DFT results

V2CGe MAX phase; r²SCAN; unit-cell edge length a 3.001 Å; length of lattice vector c 12.04 Å; ρ 6.599 g/cc; mean nearest-neighbor separation 2.177 Å; shortest interatomic distance 2.035 Å [lab value: a = 3.003, c = 12.256 Å (powder XRD), density 6.5 g/cm³]
HfNbZn2 (space group P4/mmm); r²SCAN; unit-cell edge length a 4.135 Å; length of lattice vector c 3.917 Å